Crystal	Space group	Case	lab value	Functional	Remark	Result
ordered Ge0.5Si0.5O2	#20	neutral germanium on the silicon site (Ge_Si), supercell of 24 atoms	-	HSE06+D3(BJ)	-	computed widest gap near the Fermi level 5.969 eV; computed gap between filled and empty levels 5.969 eV
PtNi2Cu2Al5	#156	neutral vacancy on the aluminum sublattice (V_Al) (next to 6 Al, 1 Cu and 4 Ni), supercell of 30 atoms	-	DFT (LDA)	-	density of states within about 0.4 eV of the Fermi level 0.394 states/eV per atom
beta-magnesium chloride	-	-	a = 3.641, c = 5.927 Å (diffraction); MgCl2 (hexagonal, R-3m): density 2.333 g/cm³ (calculated from X-ray cell)	PBE+D3(BJ)	-	lattice constant a 3.616 Å; lattice constant c 5.848 Å; density 2.388 g/cm³; mean distance to the nearest neighbour 2.500 Å; mean spacing of the layers 5.848 Å
ordered PbS0.5Se0.5	#166	(10-10) surface plane, film thickness 6.1 Å	-	DFT-PBEsol	-	electron affinity 4.23 eV
AgAlSb4O12	#10	neutral fluorine interstitial (F_i), 36-atom supercell, elemental reference states	-	DFT-r2SCAN	doubtful: it includes the strain energy of another functional's geometry	formation energy -1.25 eV
HfCoNiSi2	#12	gallium substituting for silicon (Ga_Si) (next to 3 Co, 1 Ni and 1 Si), on 1 of 12 sublattice sites	-	SevenNet-0 (machine-learned potential)	-	substitution energy 1.12 eV
MoReS4	#6	2D form, 1L nanosheet	-	r2SCAN+D3(BJ)	-	density of states within about 0.2 eV of the Fermi level 0.536 states/eV per atom
rock-salt tin arsenide	#225	(001) surface plane, film thickness 17.2 Å	-	DFT-PBEsol	-	mean distance to the nearest neighbour 2.799 Å; distance between the film's outermost nuclei 14.52 Å; shortest distance between two atoms 2.763 Å
2H graphite (carbon)	-	neutral vacancy (V_C) (site 2 of 2), biaxially strained by +3% in the (0001) plane, supercell of 48 atoms, pure-element chemical potentials	-	SCC-DFTB+LJ (tight binding)	doubtful: it includes the strain energy of another functional's geometry	formation energy 8.30 eV
Ge2BiSbTe2Se3	#8	-	-	SevenNet-0 (machine-learned potential)	doubtful: the cell and its end members may not have kept one structure	energy of mixing from Ge2BiSbTe5 and Ge2BiSbSe5 in the Cm structure -7.779 meV/atom
Cd4ZnS3Se2	#44	(100) surface plane, film thickness 4.1 Å	-	optB86b-vdW	doubtful: it includes the strain energy of another functional's geometry	surface energy 0.42 J/m2
Ru2Cu3Al5	#123	tin substituting for aluminum (Sn_Al) (next to 6 Al and 8 Ru), on 1 of 20 sublattice sites	-	vdW-DF2	doubtful	density of states within about 0.4 eV of the Fermi level 0.286 states/eV per atom
cadmium hafnate	#161	-	-	DFT-PBEsol	-	lattice constant a 5.524 Å; lattice constant c 14.38 Å; density 8.888 g/cm³; mean distance to the nearest neighbour 2.083 Å; shortest distance between two atoms 2.050 Å
HfWO4	#2	-	-	DFT-PBE	-	volume 11.2 Å³/atom
In2GaAs2Sb	#156	-	-	DFT-PBEsol	-	volume 28.4 Å³/atom
ordered In0.75Ga0.25Se	#156	-	-	PBE+D3(BJ)	-	computed widest gap near the Fermi level 0.314 eV; computed gap between filled and empty levels 0.314 eV
Ti2InC	P63/mmc	Cd substituting for In, 1 in 8	-	PET-OMat-S (machine-learned potential)	-	substitution energy 0.48 eV
PdNi	-	thin film exposing the (100) face, parent-cubic {111} orientation, thickness of about 13 Å, with replacement of the outermost palladium by platinum	-	DFT-PBEsol	-	density of states within about 0.2 eV of the Fermi level 1.704 states/eV per atom; spin polarisation near the Fermi level -74.16 %; largest spin moment on one atom 0.875 μB
lanthanum tritelluride	#63	2D form, 1L nanosheet	-	PBE+D3(BJ)	-	mean distance to the nearest neighbour 3.171 Å; height between the outermost atoms 9.435 Å; lattice constant a 4.390 Å
rock-salt magnesium sulfide	#225	(001) surface plane, film thickness 7.8 Å	-	DFT-PBE	-	electron affinity 2.85 eV
MgIn2S4	I41/amd	Ag substituting for Mg, 1 in 4	-	DFT-PBEsol	-	lattice constant a 7.581 Å; lattice constant c 10.82 Å; mean distance from the doped site to its 4 nearest neighbours 2.467 Å; change in volume per atom -0.171 %
Ga3AlAs2P2	#8	-	-	r2SCAN+D3(BJ)-ATM	-	volume 21.3 Å³/atom
CdMgS2	P3m1	neutral O interstitial, 36-atom cell, from the pure elements	-	PBE+D3(BJ)	doubtful: it includes the strain energy of another functional's geometry	formation energy -0.86 eV
BaSi2	I41/amd	-	BaSi2 (Pnma): band gap 1.24 eV (diffuse reflectance)	RPBE	-	computed band gap 0.00 eV
Y2ZnCu	#225	-	-	DFT-PBEsol	-	computed band gap 0.00 eV
Co3Se4	C2/m	(001) surface, 10.6 Å film	-	DFT-PBEsol	-	surface energy 1.28 J/m2
zinc-blende CdSe	F-43m	-	band gap 1.68 eV (zincblende, 300 K, direct)	DFT-PBEsol	-	computed widest gap near the Fermi level 0.390 eV; computed gap between filled and empty levels 0.390 eV
ordered Ga0.5Al0.5N	#156	neutral vacancy on the gallium sublattice (V_Ga) (site 1 of 2), supercell of 32 atoms	-	DFT-PBEsol	-	mean outward shift of the defect site's first shell of neighbours 0.183 Å; largest shift of a host atom 0.237 Å
Mo3InTe3	#176	(0001) surface plane, film thickness 4.6 Å	-	DFT-PBE	-	mean distance to the nearest neighbour 2.731 Å; distance between the film's outermost nuclei 2.663 Å; shortest distance between two atoms 2.578 Å
YSc2In2N5	#44	(010) surface plane, film thickness 9.2 Å	-	DFT-r2SCAN	-	surface energy 1.05 J/m2
B1 silicon carbide	-	(001) surface plane, film thickness 8.1 Å	SiC (phase not stated): mean surface energy 2.8 J/m² (ceramic)	DFT-PBE	-	surface energy 1.32 J/m2
CsCl-type iron rhodium	-	(110) surface plane, film thickness 6.3 Å	-	DFT-r2SCAN	-	computed band gap 0.00 eV